DFT results

r2SCAN predicts that RhYbAs (P-62m) has a bulk modulus of 121 GPa. In the lab, LuPO4 (I41/amd) shows a bulk modulus of 184 GPa (powder, high-pressure X-ray diffraction). r2SCAN predicts that LuPO4 (P4/nbm) has a bulk modulus of 178 GPa. r2SCAN gives Al3O7P (R3m) a bulk modulus of 188 GPa. r2SCAN+rVV10 gives RbAlS2O8 (P-3) a bulk modulus of 37 GPa. r2SCAN+rVV10 predicts that CdBaNa2P2 (Pmc2_1) has a bulk modulus of 39 GPa. r2SCAN predicts that Nb2EuSrO6 (Imm2) has a bulk modulus of 180 GPa. PBE predicts that Rh3Ru3SrAs4 (P-6m2) has a bulk modulus of 178 GPa. r2SCAN+rVV10 gives TlNa2SbTe4 (I-42m) a bulk modulus of 20 GPa.